Compound; Symmetry; Case; Method; Remark; Result; lab value
AuPd3Ca2Si4; P-4m2, tetragonal; neutral interstitial carbon atom (C_i), supercell of 30 atoms; HSE06; -; density of states within about 0.4 eV of the Fermi level 0.339 states/eV per atom; -
SnS2 (tin disulfide); Fd-3m, cubic; -; HSE06@PBE; -; theoretical band gap 2.02 eV; SnS2 (P-3m1): band gap = 2.34 eV (indirect absorption edge at 5-300 K)
PdTa5; Cmmm, orthorhombic; (010) facet, 20.2 Å thick film; r²SCAN; -; surface energy 2.92 J/m²; -
CoPt; P4/nmm; (100) surface, 10.7 Å film; HSE12s; doubtful: the cells may be in different spin or electronic states, so their differences needn't come from the stated change; magnetic moment 1.32 μB per atom; -
Zn3MgO4; -; (100)-oriented film, ~11 Å thick, outermost Zn replaced by Sn; HSE12; -; electron affinity 2.71 eV; -
Sn2InAu4; Pbam, orthorhombic; (010) facet, 10.4 Å thick film; LDA; -; density of states within about 0.2 eV of the Fermi level 0.331 states/eV per atom; -
PtCu3; Pm-3m; Mo substituting for Cu, 1 in 24; HSE06; -; density of states within about 0.4 eV of the Fermi level 0.241 states/eV per atom; -
SnPbTe2; R-3m, rhombohedral; (11-20) facet, 4.5 Å thick film; r²SCAN; -; electron affinity 3.60 eV; -
EuIr2Si2; I4/mmm; (100) surface, 6.1 Å film; GGA-PBEsol; -; magnetic moment 1.33 μB per atom; -
AlGa2P3; P3m1, trigonal; neutral gallium-on-phosphorus antisite defect (Ga_P) (site 1 of 6), supercell of 36 atoms; LDA; -; "net spin moment of the cell 0.000 μB; largest spin moment on one atom 0.000 μB"; -
Pt2Ir2La2P3; I-4m2, tetragonal; neutral missing phosphorus atom (v_P) (4-fold site), 36-atom simulation cell, with respect to the elemental phases; PET-MAD-S 1.6 (machine-learned potential); -; formation energy 3.17 eV; -
CoPdPt2Se6; R-3; -; PET-OMat-S (machine-learned potential); -; formation energy -0.31 eV per atom; -
CuBaAs; I41md, tetragonal; -; r²SCAN+rVV10; -; "theoretical widest gap near the Fermi level 0.234 eV; theoretical gap between filled and empty levels 0.234 eV"; -
AuCa2O2Br; R-3m, rhombohedral; -; r²SCAN+D4; -; electron effective mass 0.56 electron masses; -
1T-HfTe2; P-3m1; -; r²SCAN+rVV10; -; "lattice constant a 3.974 Å; lattice constant c 6.760 Å"; a = 3.951, c = 6.659 Å (CdI2 type)
2H-NbS2; P63/mmc; Ru substituting for Nb, 1 in 8; rev-vdW-DF2; -; substitution energy 1.19 eV; -
NbTiZrSb; I4/mmm, tetragonal; -; GGA-PBEsol; -; bulk modulus 133 GPa; -
CuRh4Sc3; R-3m, rhombohedral; (10-10) facet, 5.1 Å thick film; HSE12; doubtful: it includes the strain energy of another functional's geometry; surface energy 2.01 J/m²; -
LiMoOsAl; F-43m; Cd substituting for Al, 1 in 8; r²SCAN; -; density of states within about 0.4 eV of the Fermi level 0.308 states/eV per atom; -
WMn2Ga; P4/mmm; (110) surface, 6.3 Å film; HSE06; -; theoretical band gap 0.00 eV; -
Pt6Te7I; Cm, monoclinic; pair in the close arrangement; r²SCAN; doubtful: the reference from which the result counts may be unsound; interaction energy of the pair (negative for attraction) -0.110 eV; -
Ni5PdFe2; I4/mmm; -; r²SCAN; -; magnetic moment 1.29 μB per atom; -
Ni4YSb2; P42/mnm, tetragonal; (100) facet, 11.1 Å thick film; LDA; doubtful: it includes the strain energy of another functional's geometry; surface energy 1.44 J/m²; -
InBa4O; I41/a, tetragonal; (001) facet, 18.0 Å thick film; mBEEF; -; work function 2.11 eV; -
GaMg2Ba2; C2/c, monoclinic; -; SevenNet-0 (machine-learned potential); -; "shear modulus (Hill average) 8.82 GPa; Young's modulus (Hill average) 23.51 GPa; Poisson's ratio (Hill average) 0.332; longitudinal speed of sound in a polycrystal 3.083 km/s; transverse speed of sound in a polycrystal 1.545 km/s; elastic Debye temperature 157.3 K"; -
Be2SnSiP4; I-4; (100) surface, 13.1 Å film; HISS; -; theoretical band gap 0.25 eV; -
layered perovskite NiRb2F4; -; copper-on-nickel substitution (Cu_Ni), 1 in every 4 substituted; DD-RSH-CAM; -; "theoretical gap between filled and empty levels 9.614 eV; net spin moment of the cell 1 μB; largest spin moment on one atom 1.877 μB"; -
GaHfSc2; P4/mmm, tetragonal; (110) facet, 4.5 Å thick film; HSE12s; -; density of states within about 0.2 eV of the Fermi level 0.792 states/eV per atom; -
Al3N2As; P63mc, hexagonal; magnesium-on-aluminum substitution (Mg_Al) (next to 4 N), 1 in every 24 substituted; HSE03; -; density of states within about 0.4 eV of the Fermi level 0.066 states/eV per atom; -
IrCuGeS4; Imma, orthorhombic; neutral sulfur-on-iridium antisite defect (S_Ir), 28-atom simulation cell, with respect to the elemental phases; LDA; doubtful: it includes the strain energy of another functional's geometry; formation energy 2.89 eV; -
hexagonal lithium manganese borate; -; neutral missing oxygen atom (v_O) (site 1 of 3), supercell of 36 atoms; HSE06; not the ground state; "theoretical widest gap near the Fermi level 2.700 eV; theoretical gap between filled and empty levels 2.700 eV; net spin moment of the cell 30 μB; largest spin moment on one atom 4.351 μB"; -
ZnAl2Te4 (zinc aluminum telluride); P-42m, tetragonal; gallium-on-zinc substitution (Ga_Zn), 1 in every 4 substituted; GGA-PBEsol; doubtful: the moment doesn't fit the electron count, so bands are partly filled on this k-mesh; "net spin moment of the cell 0.878 μB; largest spin moment on one atom 0.170 μB"; -